[PET-OMAD-S+D3(BJ) (machine-learned potential)] Cs2SnCl2I2 (space group No. 139): elastic constant C44 = 0.83 GPa, Poisson's ratio (Voigt–Reuss–Hill average) = 0.364, aggregate compressional wave velocity V_P = 2.419 km s⁻¹, aggregate shear-wave velocity V_S = 1.119 km s⁻¹, Debye temperature (elastic) = 110.9 K
[DFT (r2SCAN)] Au2SnIn (space group No. 225): average volume per atom = 21.4 Å³ per atom
[DFT (PBEsol)] ZnCd3O4 (space group No. 47): formation energy from the elements = -1.10 eV/atom
[DFT (PBEsol)] Ba3Sr3Te2Se4 (space group No. 5): static k value = 14.3
[rev-vdW-DF2] SnZnS2 (space group No. 160): hole conductivity effective mass (directional harmonic mean) = 0.560 mₑ, G_VRH = 15.38 GPa, modulus of elasticity (Hill average) = 38.89 GPa, elastic constant C11 = 83.55 GPa, elastic constant C12 = 29.52 GPa
[DFT (r2SCAN)] MgCd4Te2Se3 (space group No. 1): electron effective mass = 0.12 mₑ
[r2SCAN+D3(BJ)-ATM+SOC] BiTeF (space group P3m1), +1.6% uniaxial strain along [11-20]: calculated E_g = 0.46 eV
[MVS] Sr5MgO6 (space group C2/m), +1% biaxial strain in the (100) plane: calculated E_g (direct) = 4.111 eV
[DFT (r2SCAN)] La4Ga2Si3Ge3 (space group No. 5): average DOS within approximately ±0.4 eV of the Fermi level = 0.390 states/eV per atom, ω_max(Γ) of the simulation cell = 416.0 cm⁻¹, mixing enthalpy with respect to Imm2 La2GaSi3 and Imm2 La2GaGe3 = 1.444 meV/atom
[SOGGA11] Ag2CO3 (space group No. 11), under 12 GPa pressure: average volume per atom = 11.7 Å³ per atom; vs observed: Ag2CO3 (P21/m) at ambient pressure: volume = 12.57 Å³/atom (diffraction)
[SCAN+rVV10] Sc2GeSb2Te7 (space group P-3m1): average volume per atom = 30.8 Å³ per atom
[hybrid DFT (HSE06)] Ga2AlBP4 (space group No. 160): calculated E_g (direct) = 1.652 eV
[DFT (r2SCAN)] HfTaNbC3 (space group No. 44), uniaxial strain ∥ [100]: -1%: lowest zone-center optical phonon frequency (negative if imaginary) = 133.1 cm⁻¹
[DFT (r2SCAN)] LiSrP (space group No. 194): average volume per atom = 22.2 Å³ per atom
[hybrid DFT (HSE06)] MgRu2Ge2 (space group I4/mmm): bulk elastic modulus = 145 GPa
[DFT (PBEsol)] In3Al2AsSb4 (space group No. 160), (10-10) in-plane biaxial strain of +2%: energy relative to the unstrained structure = 6.554 meV/atom, average in-plane normal stress (+ tensile, − compressive) = 1.691 GPa